Simulation summary

| Formula | Symmetry | Case | Functional | Remark | Result | lab value |
|---|---|---|---|---|---|---|
| tin monoxide (SnO) | - | 2D sheet, +0.8% biaxial strain in its plane | WC | - | calculated electronic band gap 2.51 eV | - |
| W2MoSi6 | C222 | - | rev-vdW-DF2 | - | E_f -0.31 eV per atom | - |
| In2AsAlN4 | I-4 | - | HSE | - | calculated minimum direct band gap 1.241 eV | - |
| CdPd2 | Fd-3m | - | PET-MAD-S 1.6 (machine-learned potential) | without LO-TO splitting | maximum zone-center phonon frequency (no LO-TO splitting) 313 cm⁻¹ | - |
| Pb3CdS4 | Pmmm | -1% biaxial strain in the (001) plane | GGA-PBE | - | energy difference ΔE with respect to the unstrained lattice 1.790 meV per atom; average in-plane stress (tensile positive) -1.045 GPa | - |
| magnesium germanium nitride (MgGeN2) | P3m1 | +1.5% uniaxial strain along [0001] | GW (G0W0 from PBE) | - | calculated electronic band gap 1.31 eV | MgGeN2 (Pna21): band gap 4.28 eV (film, optical transmittance) |
| Gd2Ni12As4P3 | P-6 | - | PBE+U | - | lattice parameter a 9.241 angstrom; unit cell dimension c 3.793 angstrom | - |
| KMgNiO6I | P312 | +1.2% biaxial strain in the (0001) plane | HSEsol | - | largest atomic spin magnetic moment 1.698 μ_B | - |